First-principles data

Mo2NbSe8W in Pmm2 | GFN1-xTB (tight binding) | lowest zone-center optical phonon frequency (negative if imaginary): 15.77 cm⁻¹
AlBP2 in R3m | PBEsol | effective mass of electrons: 0.32 mₑ
BaHfO6SrTi in Cm | PBE (remark: doubtful: the cell may not be fully relaxed) | effective mass of electrons: 0.67 mₑ
CN2TeZn6 in Pmn2_1, under biaxial strain of +3.6% in the (100) plane, other dimensions fixed | PBE | calculated band gap: 0.59 eV
2H delafossite AlCuO2, -2.4% (0001) biaxial strain | PET-OMat-S (machine-learned potential) | lowest zone-center optical phonon frequency (negative if imaginary): 77.15 cm⁻¹
CoGe3Sc3 in Pnma | PBE | E_form: -0.75 eV per atom
AlSnZr4 in P-6m2 | PET-OMAD-S (machine-learned potential) (remark: without LO-TO splitting) | highest phonon wavenumber at q = 0 (without LO–TO splitting): 277 cm⁻¹
FeMnNi3Pd3 in Amm2, +3% (001) biaxial strain | PBEsol | net magnetization: 1.20 Bohr magnetons per atom
S3Se5Sn4 in Cm, uniaxial [100] strain of +1% | PET-OMat-S+D3(BJ) (machine-learned potential) | average volume per atom: 25.1 Å³ per atom
Hf3N8Ti5 in P2/m, +1% (001) biaxial strain | PBEsol | average volume per atom: 10.2 Å³ per atom
O4SiSn in P-42_1m | HSE06@PBE | calculated band gap: 3.58 eV
rhombohedral GeTe, at a pressure of 1.5 GPa | r²SCAN (remark: without LO-TO splitting) | highest phonon wavenumber at q = 0 (without LO–TO splitting): 150 cm⁻¹; vs lab value: GeTe (rhombohedral, R3m) at ambient pressure: highest zone-centre phonon 140 cm⁻¹ (A1 mode, Raman)
Ge3Ni8Si in Imm2, at a pressure of 12 GPa | r²SCAN | average volume per atom: 10.7 Å³ per atom
GeMgN2 in R3m | r²SCAN | average volume per atom: 11.9 Å³ per atom
Sn3GeO4, sheet | HSE06@PBE | E_vac − E_CBM: 2.44 eV
BrNNaTi in R3m, under biaxial strain of +2% in the (11-20) plane, other dimensions fixed | PBEsol (remark: doubtful) | electronic density of states near the Fermi level (within about 0.2 eV): 0.372 states/eV per atom | spin polarisation in the vicinity of the Fermi level: 46.29 %
B2Ba2HgO6 in R-3m, at a pressure of 12 GPa | SevenNet-l3i5+D3(BJ) (machine-learned potential) | average volume per atom: 12.8 Å³ per atom
Co3Cu5 in P-6m2, at a pressure of 12 GPa | PBE | change in cell volume: -7.231 %
CsGe3P3 in Pmc21 | HSE06@PBE | calculated band gap: 1.30 eV
HfZrP2Cl2, sheet | PBEsol | unit cell dimension a: 3.639 Å | unit-cell edge length b: 6.302 Å | mean nearest-neighbour (NN) spacing: 2.550 Å | out-of-plane distance between the outermost atoms: 3.039 Å
GaInSe3 in P6_3/mmc | SevenNet-0 (machine-learned potential) | bulk modulus: 54 GPa
C6Si5V in P3m1, AFM, alternating (0001) planes | LDA | electronic density of states near the Fermi level (within about 0.4 eV): 0.185 states/eV per atom | maximum site-projected spin moment: 0.007 μ_B
GeSiTa in I4mm | PBE | electronic density of states near the Fermi level (within about 0.2 eV): 0.284 states/eV per atom | mean Fermi speed: 7.648 10⁵ m/s
H2O3Si2 in R-3, uniaxial [0001] strain of +1.2% | PET-OMAD-S+D3(BJ) (machine-learned potential) | average volume per atom: 11.6 Å³ per atom; vs lab value: unstrained H2O3Si2 (R-3): volume 12.80 Å³/atom (29 K, diffraction)